We ran M11 on Rh substituting for Ge in HfGeO4 (C2/c) (1 in 4) (remark: doubtful) and found that its computed largest gap near EF is 7.858 eV.

When Na₃Ca₃AlAs₄ (P6₃mc) is calculated with PBEsol, the computed largest gap near EF is 0.870 eV and the computed E_gap (HOMO-LUMO) is 0.870 eV.

We ran HSE06 on MgZn₂S₂Te (P3m1) and found that its computed largest gap near EF is 1.529 eV and its computed E_gap (HOMO-LUMO) is 1.529 eV.

When Bi substituting for Sn (site 2 of 3) in HfSn₃S₅Se₃ (Pm) (1-in-9 replacement) is calculated with HSE06+D3(BJ) (remark: doubtful), the computed largest gap near EF is 0.294 eV, the computed E_gap (HOMO-LUMO) is 0.294 eV and the total magnetic moment per cell is 1 μ_B.

When La₂ZnPtO₆ (C2/m) is calculated with HSE06, the computed largest gap near EF is 3.362 eV and the computed E_gap (HOMO-LUMO) is 3.362 eV.

In the lab, undoped BaO (Fm-3m) shows a band gap of 3.9 eV. We ran HSE06 on Gd substituting for Ba in NaCl-type BaO (1-in-16 replacement) and found that its computed largest gap near EF is 3.108 eV and its computed E_gap (HOMO-LUMO) is 0.000 eV.

We ran HSE06 on a neutral O vacancy defect (4-fold site) in BaMg₂As₂O₈ (R3̄) (supercell of 52 atoms) and found that its computed largest gap near EF is 4.687 eV and its computed E_gap (HOMO-LUMO) is 4.687 eV.

We ran HSE06 on antiperovskite Rb₃AuO (Pm3̄m) and found that its computed largest gap near EF is 0.986 eV and its computed E_gap (HOMO-LUMO) is 0.986 eV.

When a neutral Se vacancy (site 4 of 5) in Ga6Al2Se5S3 (P3m1) (48-atom cell) is calculated with DD-r2SCANH, the computed largest gap near EF is 1.338 eV and the computed E_gap (HOMO-LUMO) is 1.338 eV.

In the lab, BiTaO4 (P-1) shows a band gap of 2.77 eV (powder, UV-visible diffuse reflectance). When β-BiTaO₄ is calculated with B1WC, the computed largest gap near EF is 4.157 eV and the computed E_gap (HOMO-LUMO) is 4.157 eV.

We ran PBEsol on a neutral Sn-on-Si antisite defect in SnGe₂Si₃N₈ (R3̄m) (supercell of 28 atoms) and found that its computed largest gap near EF is 1.742 eV and its computed E_gap (HOMO-LUMO) is 1.742 eV.

When Ti substituting for vanadium in tetragonal scheelite BiVO₄ (I4₁/a) (1-in-4 replacement) is calculated with optB88-vdW, the computed largest gap near EF is 2.026 eV and the computed E_gap (HOMO-LUMO) is 0.000 eV.

When BaTiO3 (tetragonal, P4mm) is measured, the band gap is 3.2 eV. We ran HSE06 on hexagonal BaTiO₃ (P6₃/mmc) and found that its computed largest gap near EF is 3.305 eV and its computed E_gap (HOMO-LUMO) is 3.305 eV.

We ran r2SCAN+D4 on P substituting for O in CaOF (C2/m) (1-in-8 replacement) and found that its computed largest gap near EF is 1.777 eV and its computed E_gap (HOMO-LUMO) is 0.717 eV.

We ran BLYP on Li10N3Br (P-6m2) and found that its computed largest gap near EF is 1.664 eV and its computed E_gap (HOMO-LUMO) is 1.664 eV.

When Cl substituting for Te (site 2 of 7) in ordered WS₀.₂₅Te₁.₇₅ (Cm) (1-in-14 replacement) is calculated with rev-vdW-DF2, the computed largest gap near EF is 0.278 eV and the computed E_gap (HOMO-LUMO) is 0.000 eV.